DFT results

Q: What does PBEsol+DMFT give for ordered Hf₀.₅Ti₀.₅CoPdIn (P4mm) (superlattice with 1/1 periodicity)?
A: The maximum dynamically screened moment of a d shell in the paramagnetic state is 0.494 μ_B, the largest unscreened (instantaneous) d-shell local moment is 1.603 μ_B and the m*/m_band is 1.722.

Task: estimate the r²SCAN result for zinc blende cobalt mononitride.
Answer: DOS within ~0.4 eV of EF 0.716 states/eV per atom

Task: estimate the vdW-DF-C09 result for L11 PtAg (R-3m).
Answer: DOS within ~0.4 eV of EF 0.442 states/eV per atom

In experiments on NaTiS2 (R-3m), the volume is 17.87 Å³/atom (diffraction).
Task: estimate the HISS result for sodium titanium disulfide (P-3m1).
Answer: V/N 17.8 Å³ per atom